DFT results

NaPtSb (space group P6<sub>3</sub>/mmc, no. 194) was studied in r²SCAN+rVV10, where its volume per atom equals 19.1 Å³ per atom.

Within r²SCANh, La<sub>3</sub>NaO<sub>6</sub>Zn (space group R-3c, no. 167) is found to have a volume per atom of 13.8 Å³ per atom.

GaNa<sub>2</sub>NiO<sub>4</sub> (space group P-1, no. 2) was studied in r²SCAN+U, where its volume per atom equals 10.0 Å³ per atom.

Br<sub>6</sub>Cl<sub>14</sub>Cs<sub>10</sub>Cu<sub>9</sub> (space group P-1, no. 2) was studied in r2SCAN, where its volume per atom equals 35.9 Å³ per atom.

AlB<sub>3</sub>O<sub>6</sub> (space group P2<sub>1</sub>, no. 4) was studied in r²SCAN+rVV10, where its volume per atom equals 8.5 Å³ per atom.

Within PBE, AgBK<sub>2</sub>Se<sub>4</sub> (space group P-1, no. 2) is found to have a volume per atom of 35.1 Å³ per atom.

Within r2SCAN, GeO<sub>6</sub>Si<sub>2</sub> (space group C2/c, no. 15) is found to have a volume per atom of 12.8 Å³ per atom.

C<sub>2</sub>MoU (space group Pnma, no. 62) was studied in r2SCAN, where its volume per atom equals 12.7 Å³ per atom. In the lab, C2MoU (Pnma) shows a volume of 12.54 Å³/atom (diffraction).